Simulation summary

Calculations on Cd$_{5}$MgS$_{6}$ in P3m1 with PET-OMAD-S+D3(BJ) (machine-learned potential) yield a volume of 23.7 Å³ per atom.

With SevenNet-0 (machine-learned potential), we obtain for GeO$_{4}$Zr in I-4m2 a volume of 13.0 Å³ per atom. Experiment gives GeO4Zr (I41/a) a volume of 10.41 Å³/atom (diffraction).